Simulation summary

Mg₄Au₅Sn (P4/mmm) was studied in r²SCAN, where its DOS at the Fermi level (SOC included) equals 0.27 per eV per atom.

Within r²SCAN+rVV10, Ba₃Bi₂O (Cmcm) is found to have a PDOS(E_F) of barium 5d orbitals per eV per atom of Ba of 0.069, a PDOS(E_F) of bismuth 6s orbitals per eV per atom of Bi of 0.012, a PDOS(E_F) of bismuth 6p orbitals per eV per atom of Bi of 0.41 and a PDOS(E_F) of oxygen 2p orbitals per eV per atom of O of 0.008.

Within HSE, CsYCuCl₅ (C2/c) is found to have a calculated electronic band gap of 3.89 eV.

Ag2PbPuBr8 (P-1) was studied in r²SCAN+rVV10, where its magnitude of the spin contribution to the plutonium magnetic moment in the presence of SOC equals 3.87 Bohr magnetons and its net spin magnetisation including spin-orbit coupling equals 3.87 μB per formula unit.

NaAgPuCl₅ (C2/c) was studied in r²SCAN+rVV10, where its Pu magnetic moment equals 4.70 Bohr magnetons.

InCrSe3 (Pnma) was studied in r²SCAN+rVV10, where its antiferromagnetic ordering temperature equals 117 K, its T_ord (mean field) equals 237 K, its paramagnetic Curie temperature θ_p equals 201 K, its spin-wave bandwidth equals 68 meV and its slowest spin-wave velocity v_sw equals 2.4 km/s.

Within HSE, Ba₂Ca₃Sb₄ (P2₁/c) is found to have a calculated E_g (direct) of 1.02 eV, a calculated SOC-corrected band gap of 0.89 eV and a calculated lowest direct energy gap with spin–orbit effects of 0.90 eV.

Sr2MgPaS5 (Cmc21) was studied in r²SCAN, where its density-of-states mass of conduction electrons equals 1.2 m_0, its conduction band effective density of states N_c at 300 K equals 3.5e+19 cm⁻³, its energy separation to the next conduction band of the same spin equals 0.22 eV, its m_h* (DOS) equals 25 m_0, its N_V (300 K) equals 3e+21 cm⁻³ and its spacing between the uppermost valence band and the next one of like spin equals 0.00 eV.

Within r²SCAN, TiPtCu (I4mm) is found to have a B_0 of 190 GPa.

Within r²SCAN, LaMg2Zn4 (I4/mmm) is found to have an interband part of Im ε(ω) at a photon energy of 0.5 eV of 66, an interband part of Im ε(ω) at a photon energy of 0.75 eV of 59, an interband part of Im ε(ω) at a photon energy of 1 eV of 47, an interband part of Im ε(ω) at a photon energy of 1.25 eV of 43, an interband part of Im ε(ω) at a photon energy of 1.5 eV of 47 and an interband part of Im ε(ω) at a photon energy of 2 eV of 32.

Within r²SCAN, Sc₄In₃Si (Pmm2) is found to have a L* of 73, a colour parameter a* of -1, a CIELAB b* of 4 and a chroma in the CIE L*a*b* colour space of 4.

ErSeF (Pnma) was studied in r²SCAN, where its m_e* equals 0.72 m_0.

Zr₄Ni₃Ir (Pmm2) was studied in r²SCAN, where its B_0 equals 156 GPa.

Within r²SCAN, Y₅ZrP₆ (C2/m) is found to have an interband part of Im ε(ω) at a photon energy of 3 eV of 10 and an interband part of Im ε(ω) at a photon energy of 5 eV of 8.2.

Within GW (G0W0@r²SCAN), Sr₂ScNbO₆ (C2/m) is found to have a calculated E_g (direct) of 5.10 eV, a quasiparticle residue at the top of the valence band of 0.76, a Z factor at the conduction band edge of 0.80, a calculated SOC-corrected band gap of 5.03 eV and a calculated lowest direct energy gap with spin–orbit effects of 5.10 eV.

Within r²SCAN, SrZn₅Ga₇ (Imm2) is found to have a L* of 91, a colour parameter a* of 1, a CIELAB b* of -1 and a chroma in the CIE L*a*b* colour space of 1.

TiPd₂In₂ (Pmmn) was studied in r²SCAN, where its ħω_p (intraband, unscreened) equals 3.59 eV, its lowest principal unscreened plasma frequency equals 1.74 eV, its lowest plasmon excitation energy equals 11.94 eV, its plasmonic quality factor −ε_1/ε_2 at 633 nm equals 0.03, its solar absorptance of an opaque sample equals 42 % and its VLT (10 nm film) equals 22 %.

Y₁₅HfO₂₄ (C2) was studied in r²SCAN, where its number of electrons in occupied 4d states per Y atom equals 1.2, its normalized first moment of the occupied Y 4d projected density of states about E_F equals -6.42 eV, its number of electrons in occupied 5d states per Hf atom equals 1.7, its normalized first moment of the occupied Hf 5d projected density of states about E_F equals -7.18 eV, its number of electrons in occupied 2p states per O atom equals 4.9 and its normalized first moment of the occupied O 2p projected density of states about E_F equals -5.95 eV.

Within r²SCAN, CaSc₂Ga₄ (Immm) is found to have a 400–700 nm absorption cross section per volume of a sphere in water in the small-particle limit of 19 μm²/μm³ and a 700–1350 nm absorption cross section per volume of a sphere in water in the small-particle limit of 6.5 μm²/μm³.

Within r²SCAN, Nb₃CSb (Cmcm) is found to have an atomic volume of 16.4 A^3/atom.

Within r²SCAN+U, RbCe₂Cl₆ (C2/c) is found to have a μ_0M_s of 0.11 T.

La₃Y₄S₈ (C2/m) was studied in r²SCAN, where its Re(ε) at 633 nm equals -0.77 and its absorptive part ε_2 of the complex permittivity for 633 nm light equals 1.8.

Ca₂VF₈ (C2/m) was studied in r²SCAN+U, where its V magnetic moment equals 0.77 Bohr magnetons.

Within r²SCAN, NaAmO2 (I41/amd) is found to have a calculated E_CBM − E_VBM in the gapped spin channel of 4.63 eV.

BaPt₄Zn₆ (P6̄m2) was studied in r²SCAN, where its L* equals 85, its colour parameter a* equals 2, its CIELAB b* equals 4 and its chroma in the CIE L*a*b* colour space equals 5.

Li₂AgBiBr₆ (C2) was studied in r²SCAN+rVV10, where its energy above the hull (EAH) equals 6 meV per atom, its E_coh per atom equals 2.89 eV/atom, its volumetric mass density equals 4.98 g/cm³ and its formation energy with SOC equals -1.062 eV/atom.

Sr2ZnSbP (Cmc21) was studied in r²SCAN+rVV10, where its Pugh ratio (K/G) equals 1.45, its longitudinal acoustic velocity equals 4.25 km/s, its transverse speed of sound equals 2.55 km/s, its average sound velocity equals 2.82 km/s, its Debye temperature T_D equals 274 K and its minimum lattice thermal conductivity equals 0.55 W/m-K.

Cd₄Al₆O₁₂Se (I4̄3m) was studied in r²SCAN shifted to the HSE06 gap, where its long-wavelength limit of the optical refractive index n_∞ equals 1.75, its high-frequency dielectric constant equals 3.06, its refractive index at 589 nm equals 1.79, its constringence equals 28, its energy at which direct absorption first reaches 1 per micrometre equals 4.12 eV and its calculated blueshift of the absorption onset from the bandgap equals 0.04 eV.

Within r²SCAN, Ca₂Zn₂Ge₃ (Cmcm) is found to have an atomic volume of 20.2 A^3/atom.

ordered V₃Sn₀.₅Si₀.₅ (Pm3̄) was studied in r²SCAN, where its number of electrons in occupied 3p states per Si atom equals 3.2 and its normalized first moment of the occupied Si 3p projected density of states about E_F equals -3.45 eV.

Measurements on C4H8BF4N5 (P-1) find a volume of 10.03 Å³/atom (296 K, diffraction). Within r²SCAN+rVV10, C₄H₈BF₄N₅ (P1̄) is found to have an atomic volume of 9.1 A^3/atom.

La3Cu3Sb4 (I-43d) was studied in r²SCAN, where its density-of-states mass of conduction electrons equals 0.43 m_0, its conduction band effective density of states N_c at 300 K equals 7e+18 cm⁻³, its spacing of the two lowest CBs equals 0.00 eV, its effective mass of a hole (m*_h) equals 0.88 m_0, its m_h* (DOS) equals 3.6 m_0 and its N_V (300 K) equals 1.7e+20 cm⁻³.